DFT results

[HSE06] Sr4Br7Cl (space group Pm): enthalpy of formation = -2.4 eV atom⁻¹
[LDA] alpha-CO (space group P213): frequency of the lowest Γ-point optical mode (negative values denote imaginary frequencies) = 32.39 cm-1
[PET-OMat-S (machine-learned potential)] w-BN, applied [11-20]–[1-100] shear of +0.75% (remark: without LO-TO splitting): top zone-centre optical mode = 1113 cm-1; vs experimental value: unstrained BN (hexagonal, AA' stacking, P63/mmc): highest zone-centre phonon = 1367 cm⁻¹ (infrared spectroscopy)
[HSE06] Y6WO12 (yttrium tungsten oxide) (space group R-3), under biaxial strain of +1.5% in the (11-20) plane: calculated band gap = 4.6 eV
[HSE12] MgGeP2 (space group I-42d): calculated band gap = 2.3 eV; vs experimental value: MgGeP2 (sphalerite, F-43m): band gap = 2.0 eV
[HSE06] intermetallic ZrRhBi (space group F-43m), constrained to the ZrRhSb lattice: calculated band gap = 1.4 eV
[HSE06] intermetallic TiHf2Ga (space group P4/mmm) (remark: doubtful: it includes the strain energy of another functional's geometry): enthalpy of formation = -0.2 eV atom⁻¹
[BLYP] In3SbSe2 (space group Immm), at 0.5 gigapascals: density of states N(E) averaged over approximately EF ± 0.2 eV = 0.356 states/eV per atom